Crystal  Symmetry  Case  measured  Theory  CBM depth below vacuum [eV]
corundum-type In2O3(0001) surface  -  d_slab = 7.4 Å  In2O3 (Ia-3): electron affinity 4.5 eV  PBE0@PBE  4.5
orthorhombic GeSe  -  freestanding sheet, 4 monolayers  GeSe (Pnma): electron affinity 4.27 eV (ionisation energy less the band gap)  HSE06@PBE  3.5
SrH2(111) surface  Fm-3m  d_slab = 16.9 Å  -  DFT (PBEsol)  2.9
tetragonal HfO2(100) surface  -  d_slab = 5.3 Å  HfO2 (phase not stated): electron affinity 2.5 eV  DFT (PBEsol)  2.1
YTlBr4  Cmmm  (010) surface, 10.5 Å film  -  DFT (PBE)  3.5
ordered Cs0.5Rb0.5AuSe  -  thin (010)-oriented layer, approximately 11 Å thick, indexed in the ordered unit cell, with Ag on the outermost Rb sites  -  DFT (PBEsol)  3.6
Pt2ZrSe2S4  -  freestanding sheet  -  MS2  4.7
α-GeS  -  freestanding sheet, 5 monolayers  GeS (Pnma): electron affinity 4.11 eV (photoemission ionisation energy minus band gap)  HSE03  3.5